[mBEEF] ditungsten carbide [P-31m], biaxial ε_∥ = +2%, (11-20) plane: volume per atom = 12.5 A^3/atom
[DFT (PBEsol)] Cu4Ni5Co [P4/mmm], -2.4% [100] uniaxial strain: largest atomic spin magnetic moment = 1.643 μB, strain-induced change in total energy = 5.098 meV atom⁻¹, applied uniaxial stress (σ > 0 for tension) = -6.493 GPa
[SOGGA11] TiCoPtAl [I-4m2]: volume per atom = 14.1 A^3/atom
[hybrid DFT (HSE06)] Ba3As2O8 [R-3m]: calculated density = 5.539 g/cm³, avg. NN distance r_NN = 1.912 Å, lattice constant a = 5.810 Å, c = 21.22 Å, mean distance d_avg of the 4 nearest atoms from the As site = 1.697 Å; vs lab value: density 5.6 g/cm³ (trigonal), a = 5.753, c = 21.18 Å (trigonal)
[vdW-DF] alpha-PbO2-type SnO2 [Pbcn]: volume per atom = 13.1 A^3/atom; vs lab value: SnO2 (P42/mnm): volume 11.97 Å³/atom (diffraction)
[DFT (PBEsol)] GaAlNi3Ta [P4mm]: lattice constant a = 2.841 Å, c = 9.260 Å, calculated density = 10.08 g/cm³, avg. NN distance r_NN = 2.490 Å
[BEEF-vdW] BiAg2SbS2Cl4 [Amm2]: electron effective mass = 0.39 mₑ
[SOGGA] TiCr6Ge6 [P6/mmm]: volume per atom = 13.2 A^3/atom
[DFT (r2SCAN)] Au3LuAs2 [C2/m] (remark: doubtful: it includes the strain energy of another functional's geometry): formation energy per atom = -0.36 eV/atom
[DFT (PBEsol)] Pt2Pb2SSe3 [P4mm]: calculated density = 10.16 g/cm³, avg. NN distance r_NN = 2.526 Å, lattice constant a = 3.754 Å, c = 12.45 Å, mean distance d_avg of the 6 nearest atoms from the Pt site = 2.580 Å
[DFT (r2SCAN)] In3Ni8Ag [R3m], biaxial ε_∥ = +1.5%, (10-10) plane: volume per atom = 13.5 A^3/atom
[DFT (r2SCAN)] Pt7Fe2 [Fmmm]: total magnetic moment per atom = 1.05 μ_B/atom